At the PBEsol level, Sn2Mg4SiGeN8 in #1 shows a hole mass (harmonic mean over directions) of 0.727 m_e, a shear modulus (Hill average) of 73.34 GPa, a Young's modulus (Hill average) of 188.0 GPa, a highest zone-centre vibration of the computed cell of 806.0 cm⁻¹, an energy of mixing from Mg2SnGeN4 and Mg2SnSiN4 in the Pc structure of -0.152 meV/atom and a Poisson's ratio (Hill average) of 0.282.

According to r²SCAN+D3(BJ), a free-standing 2D crystal of gallium(II) selenide (GaSe) in #12 (2-layer-thick film) has a hole mass (harmonic mean over directions) of 2.223 m_e.

According to PBE+D3(BJ), lead tetrafluoride (PbF4) in #139 (remark: doubtful) has a hole mass (harmonic mean over directions) of 3.898 m_e.

At the r²SCAN+D3(BJ) level, β-InSe in P63/mmc shows a hole mass (harmonic mean over directions) of 0.202 m_e. As measured, InSe (gamma-rhombohedral, R3m) has a hole mass of 0.17 m_e (along c, quoted measured value from earlier work).